Computed values

Pt4GeSi3 (space group Pm) | PET-OMat-S (machine-learned potential) | E_form -0.61 eV atom⁻¹
RbNiCl3 (space group P63/mmc), +1% uniaxial strain along [0001] | PBEsol | largest atomic spin magnetic moment 1.425 μB; vs experiment: unstrained RbNiCl3 (P63/mmc): ordered moment 1.3 μB (for Ni, extrapolated to 0 K, neutron diffraction)
hexagonal CsMgCl3 (space group P63/mmc), -3.6% biaxial strain in the (0001) plane | PBE (remark: without LO-TO splitting) | ω_max(Γ) 365 cm^-1
InGa3N3As (space group Cm, no. 8) | PBEsol | E_form -0.14 eV atom⁻¹
Mo4InSe8 (space group F-43m), +1.5% uniaxial strain along [110] | PET-OMat-S (machine-learned potential) | V/N 21.9 Å³ per atom
Cd4HgTe5 (space group R3m, no. 160), (0001) in-plane biaxial strain of +0.8% | Stillinger-Weber (force field) | V/N 34.3 Å³ per atom
CoCu (space group P3m1, no. 156) | AM05 | net spin moment 0.80 Bohr magnetons per atom
TaNb4N5 (space group R-3m, no. 166), at a pressure of 3 GPa | PBE | calculated E_gap 0.00 eV
4H-zinc(II) sulfide, (0001) in-plane biaxial strain of -0.75% | r2SCANh | calculated lowest direct bandgap 3.541 eV; vs experiment: unstrained ZnS (4H, P63mc): band gap 3.85 eV
Cd4SSe2Te (space group P3m1, no. 156) | PET-OMAD-S (machine-learned potential) | V/N 28.7 Å³ per atom
PbGeAs2 (space group R3m, no. 160) | PET-OMAD-S+D3(BJ) (machine-learned potential) | V/N 28.0 Å³ per atom
SnSi11 (space group Cm, no. 8) | r2SCAN (remark: doubtful: the gap is so narrow that the bands may be inverted) | directionally averaged hole effective mass (harmonic mean) 0.305 m_e
Sc3InGa2N6 (space group P3m1, no. 156) | AM05 | calculated lowest direct bandgap 1.339 eV
BiNbTe4 (space group Pmn2_1, no. 31) | PBE+D3(BJ) | V/N 30.0 Å³ per atom
6H-carborundum | PBE | V/N 10.5 Å³ per atom; vs experiment: volume 10.36 Å³/atom (6-layer polytype, diffraction)
SmSbTe (space group P4/nmm, no. 129) | r2SCAN | net spin moment 1.74 Bohr magnetons per atom
MgZnO2 (space group P4/mmm, no. 123), -2.4% [110] uniaxial strain | PBE | total energy per atom referenced to zero strain 3.410 meV atom⁻¹ | longitudinal stress in uniaxial tension (+) or compression (−) -4.639 GPa
yttrium sesquiselenide, 2D form | PBEsol | ionization potential 6.67 eV
HfZr3S8 (space group Pmmm, no. 47) | PBEsol | minimum optical phonon frequency ω_min at the Γ point (imaginary modes negative) -328.8 cm^-1
Fe2Co2Pd3Ni (space group P2/m), +1.6% biaxial strain in the (001) plane | EAM (force field) | total energy per atom referenced to zero strain 5.823 meV atom⁻¹ | avg. in-plane stress (+ = tension) 4.407 GPa
Si3CO8 (space group C2), +1.5% biaxial strain in the (001) plane | PBE+D3 | calculated lowest direct bandgap 5.975 eV
wurtzite BAs (space group P63mc), -2.4% biaxial strain in the (0001) plane | PBEsol | calculated lowest direct bandgap 2.524 eV; vs experiment: unstrained BAs (F-43m): smallest direct gap 4.12 eV (298 K, ellipsometry)
Ta3NbC4 (space group Pmmm, no. 47) | PET-MAD-S 1.6 (machine-learned potential) | V/N 11.1 Å³ per atom
Na2Fe5Bi (space group Cmcm, no. 63) | PBE | net spin moment 1.43 Bohr magnetons per atom
FeCoPtNi (space group Pmmm, no. 47), [010], [100] shear strain component = +3% | LDA | N(E) within ~0.2 eV of EF 0.777 states/eV per atom | mean magnitude of the group velocity on the Fermi surface 3.436 10⁵ m/s | spin polarization P close to the Fermi level -29.29 % | largest atomic spin magnetic moment 2.703 μB | total energy per atom referenced to zero strain 6.055 meV atom⁻¹ | shear stress 5.398 GPa
BaCaZr2O6 (space group P4/mmm), started as P4/mmm (form 2) | PBE | calculated E_gap 3.28 eV
InGa2As2Sb (space group P3m1) | MACE-MPA-0 (machine-learned potential) | elastic modulus C44 21.31 GPa
tetragonal potassium niobium oxide, -2.25% [110] uniaxial strain, lateral dimensions fixed | PBEsol | electron effective mass 0.39 m_e
In3GaO6 (space group R-3, no. 148), R-3 chemical order, 50% hetero-pairs | PBE+D3(BJ) (remark: doubtful: it includes the strain energy of another functional's geometry) | E_form -1.60 eV atom⁻¹
CaBi2SnO6 (space group R-3, no. 148), (0001) in-plane biaxial strain of +1.5% | PBE | total energy per atom referenced to zero strain 3.659 meV atom⁻¹ | avg. in-plane stress (+ = tension) 2.598 GPa
BaCaTi2O6 (space group Imm2, no. 44), -2% [100] uniaxial strain | SevenNet-0 (machine-learned potential) | total energy per atom referenced to zero strain 3.081 meV atom⁻¹ | longitudinal stress in uniaxial tension (+) or compression (−) -3.927 GPa
CaHg2Sb2 (space group I4/mmm), at 8 GPa | PBE | N(E) within ~0.2 eV of EF 0.428 states/eV per atom